According to evGW@r2SCAN, SrCuSF (P4/nmm) has a computed band gap of 3.29 eV. As measured, it has a band gap of 3.1 eV.
At the LDA+U level, K<sub>2</sub>H<sub>4</sub>CoS<sub>2</sub>O<sub>10</sub> (P-1) shows a volume of 10.7 Å³/atom.
According to DFT-HSE06, Cs4RbKBi2 (P-62m) has a formation energy of -0.42 eV/atom.
According to HSE12s, Au<sub>2</sub>AlAsSe<sub>4</sub> (I-4) has a computed smallest direct gap of 1.404 eV.
According to HISS, InCrGaF<sub>6</sub> (C2) has an electron effective mass of 0.82 m_e.
According to MACE-MPA-0 (machine-learned potential), Tl<sub>6</sub>AlGaPtO<sub>8</sub> (F-43m) has a formation energy of -1.22 eV/atom.
At the rev-vdW-DF2 level, PbH<sub>4</sub> (C2/c) (at 2 GPa) shows a volume of 12.5 Å³/atom.
At the rev-vdW-DF2 level, Sc<sub>6</sub>S<sub>2</sub>Se<sub>2</sub>Te<sub>5</sub> (C2/m) shows a formation energy of -1.47 eV/atom.
At the PET-MAD-S 1.6 (machine-learned potential) level, Ta7Co6 (R-3m) (+1% uniaxial strain along [0001]) shows a volume of 14.2 Å³/atom.
At the DFT-HSE06 level, Li<sub>2</sub>HgGeS<sub>3</sub>Se (Cm) shows a computed smallest direct gap of 2.512 eV.
At the DFT-r2SCAN level, Ta2Ti2S6TeSe (Cm) shows a formation energy of -1.24 eV/atom.
According to PET-OMat-S (machine-learned potential), ReCoGe (P-62m) (remark: without LO-TO splitting) has a highest zone-center phonon of 321 cm-1.
According to DFT-PBEsol, Sr<sub>3</sub>AsClBr<sub>2</sub> (P4/mmm) has an elastic constant C33 of 80.13 GPa, an elastic constant C44 of 13.66 GPa, a Poisson's ratio (Hill average) of 0.241, a longitudinal speed of sound in a polycrystal of 3.990 km/s, a transverse speed of sound in a polycrystal of 2.329 km/s and an elastic Debye temperature of 239.8 K.
According to DFT-PBEsol, CoGa<sub>2</sub>S<sub>4</sub> (I-4) (spins parallel) has a volume of 19.7 Å³/atom.
At the DFT-PBEsol level, MnIr<sub>4</sub>Ge<sub>6</sub> (I-42m) (on the lattice of MnCo4Ge6) shows a density of states within about 0.4 eV of the Fermi level of 0.268 states/eV per atom, a spin polarisation near the Fermi level of -25.66 %, a shear modulus (Hill average) of 79.69 GPa, a Young's modulus (Hill average) of 223.2 GPa, an elastic constant C11 of 524.8 GPa and an elastic constant C12 of 320.8 GPa.
At the DFT-PBEsol level, NaCdAsO<sub>4</sub> (I-4) (on the lattice of NaZnAsO4) shows a computed band gap of 2.33 eV.